Computed values

Calculations on double perovskite Cs2AgInF6 (-3% uniaxial deformation along [001]) with HSE06@PBE yield a computed Eg^dir of 3.893 eV.
Calculations on Sr2CaTi3O9 (Cmmm) (+2% uniaxial strain along [010], other dimensions held) with DFT-LDA yield a computed Eg^dir of 2.119 eV.
When Ga0.75Al0.25As (alloy, F-43m) is measured, the band gap is 1.81 eV (film, 300 K, direct, reflectivity). Calculations on ordered Ga0.75Al0.25As (P3m1) with GLLB-SC yield a computed Eg^dir of 1.217 eV.
With PBE0@PBE, we obtain for GaAl2BN4 (P3m1) a computed Eg^dir of 5.531 eV.
Calculations on Cd2VAsO7 (C2/m) (+1.8% shear deformation between [100] and [010]) with DFT-LDA yield a computed Eg^dir of 2.853 eV.
As measured, unstrained SrTiO3 (perovskite, Pm-3m) has a smallest direct gap of 3.75 eV (ellipsometry). With GW (G₀W₀@PBE), we obtain for cubic SrTiO3 (Pm-3m) (-1.6% biaxial strain in the (001) plane) a computed Eg^dir of 3.753 eV.
Calculations on Na3H6TaO7 (R3) (+2.4% biaxial strain in the (0001) plane, other dimensions held) with HSE06 hybrid DFT yield a computed Eg^dir of 6.029 eV.
When In0.75Ga0.25P (P63mc) is measured, the band gap is 1.6 eV (nanostructure, 10 K, photoluminescence assigned to band-to-band emission). With DFT (PBEsol), we obtain for ordered In0.75Ga0.25P (P-43m) (ε = -3% along [111], all other strain components zero) a computed Eg^dir of 0.793 eV.
With HSE06 hybrid DFT, we obtain for antiperovskite Na3OCl a computed Eg^dir of 3.778 eV.
Calculations on Zn3SSe2 (I-4m2) with DFT (PBE) yield a computed Eg^dir of 1.563 eV.
Calculations on ordered MgSe0.25Te0.75 (P-4m2) with HSE06@PBE yield a computed Eg^dir of 2.996 eV.
Measurements on SiO2 (P42/mnm) find an optical gap of 8.75 eV (single crystal, 290 K, optical absorption threshold). Calculations on stishovite (silicon(IV) oxide) (P4_2/mnm) with GW (G₀W₀@PBE) yield a computed Eg^dir of 7.503 eV.
With HSEsol, we obtain for ordered Sn0.75Si0.25O2 (Pmmm) ((010) in-plane biaxial strain of +1%) a computed Eg^dir of 2.275 eV.
With optB88-vdW, we obtain for ordered CdS0.5Se0.5 (P3m1) ((0001) in-plane biaxial strain of +0.5%) a computed Eg^dir of 0.526 eV.
With DFT (PBEsol), we obtain for GeSi5N8 (I-4) (+0.75% biaxial strain in the (100) plane) a computed Eg^dir of 3.528 eV.
With DFT (PBE), we obtain for CdTiN2 (R-3m) ((0001) in-plane biaxial strain of +0.8%) a computed Eg^dir of 1.132 eV.
Calculations on LaYAl2O6 (P4/mmm) (at the lattice parameters of LaYSc2O6) with DFT-LDA yield a computed Eg^dir of 3.163 eV.
With DFT (PBE), we obtain for SnSi3 (R3) a computed Eg^dir of 0.595 eV.
With DFT (PBEsol), we obtain for a two-dimensional structure of W2MoS3Se3 (uniaxial strain of +2.4% in the sheet plane, transverse to the shortest primitive vector, no Poisson relaxation) a computed Eg^dir of 1.602 eV.
With HSE06 hybrid DFT, we obtain for LiBaAs (P-6m2) (+2.4% (0001) biaxial strain, out-of-plane dimension fixed) a computed Eg^dir of 1.199 eV.
Calculations on Zr4TiO10 (R-3m) with B3LYP+D3(BJ)-ATM yield a computed Eg^dir of 4.024 eV.
Calculations on ordered WS0.5Se1.5 (P3m1) with r2SCAN+D3(BJ) yield a computed Eg^dir of 1.330 eV.
Calculations on SrLaZnNbO6 (F-43m) with HSE06@PBE yield a computed Eg^dir of 5.561 eV.
With HSE06@PBE, we obtain for a two-dimensional structure of LiBiCl4 (isotropic in-plane strain of -0.75%) a computed Eg^dir of 4.125 eV.